Compound & Space group & Case & Theory & Remark & Result & measured \\
\hline
Sn2MoS2Se4 & P-3m1 & - & DFT (r2SCAN) & - & total magnetic moment per atom 0.22 μB per atom & - \\
Rb2CaClI3 & Immm & - & DFT (r2SCAN) & - & average electron effective mass 0.36 m_0 & - \\
LiO (lithium peroxide) & P42/mnm & at 5 GPa & hybrid DFT (HSE06) & - & calculated E_gap 5.60 eV & LiO (P63/mmc) at ambient pressure: optical gap 3.0 eV (powder, 295 K, UV/Vis diffuse reflectance) \\
SrSc3Zn2 & P4/mmm & - & DFT (r2SCAN) & - & phonon-limited in-plane resistivity ρab at 300 K 43.95 μΩ·cm; c-axis resistivity due to electron-phonon scattering at 300 K 60.99 μΩ·cm; λe-ph 0.402; electron MFP at 300 K 3.242 nm & - \\
Sr2IrRuFe2Si4 & C222 & - & HSEsol & - & density of states N(E) averaged over approximately EF ± 0.2 eV 0.262 states/eV per atom; electron spin polarization in an energy window around EF 6.09 % & - \\
V2ZnN & R-3m & on the lattice of Ti2ZnN & DFT (r2SCAN) & - & bulk resistivity at room temperature 40.2 μΩ·cm & - \\
Li2AcBSe2S2 & Fmm2 & - & r²SCAN+D3(BJ)-ATM & - & volume per atom 20.1 Å^3/atom & - \\
Nb4Ta3TiSi4 & C2/m & - & DFT (r2SCAN) & - & volume per atom 16.4 Å^3/atom & - \\
Au2ZrCl6 & P-3m1 & - & SCAN & - & calculated E_gap 1.58 eV & - \\
ZrTiMoN3 & P312 & - & DFT (PBEsol) & - & volume per atom 10.4 Å^3/atom & - \\
AcScTeO6 & P312 & uniaxial strain ∥ [0001]: -2% & revTPSS & - & E_strain 2.215 meV/atom; axial stress under uniaxial loading (tensile positive) -2.066 GPa & - \\
1T-tin diselenide & - & sheared by +3.38% between the [11-20] and [0001] axes & CHGNet 0.3.0+D3(BJ) (machine-learned potential) & doubtful: it relaxed to a cell whose proportions differ from the given one's by over 8%; without LO-TO splitting & highest-frequency Γ mode without LO–TO splitting 173 cm-1 & - \\
Nb4C3N & Cmmm & in the Hf4C3N lattice & DFT (PBEsol) & - & calculated E_gap 0.00 eV & - \\
MgZn4S5 & R3m & - & r²SCAN+rVV10 & - & average electron effective mass 0.20 m_0 & - \\
Ba2Zn2BiSbF2 & P4mm & - & vdW-DF-cx & - & volume per atom 23.6 Å^3/atom & - \\
BaAu2P2 & P21/m & - & HSE03+SOC & - & density of states N(E) averaged over approximately EF ± 0.2 eV 0.392 states/eV per atom & - \\